When wurtzite CdSe is calculated with LDA, the computed smallest direct gap is 0.277 eV. In the lab, it shows a band gap of 1.74 eV (hexagonal).
When Cs₂AgYCl₆ (Fm3̄m) (-2% biaxial strain in the (001) plane) is calculated with PBEsol, the lowest zone-center optical phonon frequency (negative if imaginary) is -33.96 cm-1, the average electronic part of the relative permittivity is 3.361, the orientationally averaged refractive index in the long-wavelength limit is 1.833 and the optical anisotropy Δn (ne − no) is -0.023.
We ran revPBE+D3(BJ) on lonsdaleite (C) (P63/mmc) (-0.8% biaxial strain in the (0001) plane) and found that its computed smallest direct gap is 5.237 eV. When unstrained C (diamond, Fd-3m) is measured, the smallest direct gap is 7.3 eV (Γ25'v to Γ15c).
When M'-type YTaO₄ is calculated with SevenNet-l3i5+D3(BJ) (machine-learned potential), the enthalpy of formation is -3.31 eV atom⁻¹. Experimentally, it has a formation enthalpy of -2067 kJ/mol (M' monoclinic, powder, 298 K, oxide melt solution calorimetry with literature oxide enthalpies).